Task: estimate the DFT-r2SCAN result for MnFeCoSi (space group P42/mmc).
Answer: E_form -0.31 eV per atom

Q: What does DFT-HSE06 give for orthorhombic manganese selenite (space group Pnma)?
A: The calculated direct gap E_g^dir is 4.61 eV.

Q: What does DFT-HSE06 give for cubic KNa2Sb (space group Fm-3m)?
A: The calculated direct gap E_g^dir is 1.50 eV.
In experiments on it, the band gap is 1.0 eV.

Task: estimate the DFT-PBE result for clinopyroxene calcium magnesium metasilicate.
Answer: calculated direct gap E_g^dir 4.97 eV

Q: What does DFT-r2SCAN give for cubic NaMn3Nb4O12 (space group Im-3)?
A: The calculated electronic band gap is 0.00 eV.

Q: What does DFT-HSE06 give for triclinic AuTeCl7 (space group P-1)?
A: The calculated direct gap E_g^dir is 2.90 eV.

Task: estimate the DFT-r2SCAN result for orthorhombic La2Rh3PtSi4 (space group Ibam).
Answer: crystallographic density D_x 8.41 g/cm3, energy relative to competing phases 35 meV atom⁻¹, E_coh 5.97 eV per atom and density of states at the Fermi level 0.55 per eV per atom

Q: What does r2SCAN+rVV10 give for tetragonal InGaAs2 (space group I-42d)?
A: The bulk modulus K is 67 GPa.

Task: estimate the PBEsol+DMFT at 600 K result for rhombohedral MgVO3 (space group R-3) (double counting: following, kelvin: 600).
Answer: proportion of states on the magnetic ions at the poorer edge of the DMFT band gap, defined as 0 if the gap is absent or set by a broad band 0.0 %

Task: estimate the DFT-r2SCAN result for ScMnNi4 (space group F-43m).
Answer: maximum local magnetic moment 4.04 Bohr magnetons, saturation magnetization 0.85 T, modulus of the electron spin polarization P(E_F) 73 % and energy advantage of parallel spin alignment over the best alternative arrangement 95 meV per magnetic atom

Q: What does DFT-r2SCAN give for TaO (space group Pm-3m)?
A: The mean atomic volume is 12.4 Å3/atom.
As measured, TaO (Fm-3m) has a volume of 10.50 Å³/atom (diffraction).

Task: estimate the r2SCAN+U result for KLaCoO4 (space group P4/nmm) (remark: the magnetic order is undecided).
Answer: total magnetic moment per atom 0.00 μB per atom

Task: estimate the r2SCAN+U result for ZnNi2O4 (space group Imma).
Answer: largest altermagnetic splitting between spin-up and spin-down bands 0.49 eV, average altermagnetic spin splitting 0.033 eV and energy gain of the most stable altermagnetic configuration over the lowest non-altermagnetic one 24.9 meV per magnetic atom

Task: estimate the an optimally tuned hybrid result for Ca2NF (space group Fd-3m).
Answer: calculated electronic band gap 3.57 eV

Task: estimate the G0W0 from r2SCAN result for orthorhombic BeSiO3 (space group Pbcm).
Answer: calculated E_g,dir − E_g (G0W0, no excitonic effects) 0.20 eV

Q: What does DFT-r2SCAN give for tetragonal Sr2SiP4 (space group I-42d)?
A: The mean atomic volume is 23.9 Å3/atom.

Task: estimate the DFT-r2SCAN result for monoclinic Fe3Al8 (space group C2/c).
Answer: mean atomic volume 13.5 Å3/atom

Q: What does r2SCAN+rVV10 give for Y6RuI10 (space group P-1)?
A: The reaction energy for release of solid iodine is 2.10 eV per I atom and the mass of iodine liberated in step 1 relative to initial sample mass is 5.7 %.

Q: What does r2SCAN+D3 give for tetragonal NaLi2VO4 (space group I-42m)?
A: The mean atomic volume is 10.9 Å3/atom.

Task: estimate the the learned potential PET-OMATPES, at its own relaxed structure and not DFT's result for tetragonal Mg2Cr2Si2C (space group I4/mmm).
Answer: volume V after geometry optimisation with a machine-learned force field 14.73 Å3/atom, formation energy from a machine learning potential at its own optimized geometries -0.133 eV per atom and formation energy with respect to competing phases, with relaxations and energies from the same ML interatomic potential 112 meV atom⁻¹

Task: estimate the DFT-HSE06 result for cubic Ba2TmPaO6 (space group Fm-3m) (remark: 4f levels left out).
Answer: calculated direct gap E_g^dir 5.88 eV

Q: What does r2SCAN+U give for hematophanite-type Pb4Fe3O8Br?
A: The maximum local magnetic moment is 3.88 Bohr magnetons, the saturation magnetization is 0.00 T and the energy advantage of parallel spin alignment over the best alternative arrangement is -261 meV per magnetic atom.
Experimentally, it has an ordered moment of 4.01 μB (for Fe, 10 K, neutron powder diffraction).

Task: estimate the DFT-PBE result for trigonal thallium tungstate (space group P-3m1).
Answer: total magnetic moment per atom 0.00 μB per atom

Task: estimate the r2SCAN+rVV10 result for K4WO4Te (space group P3m1).
Answer: mean atomic volume 24.6 Å3/atom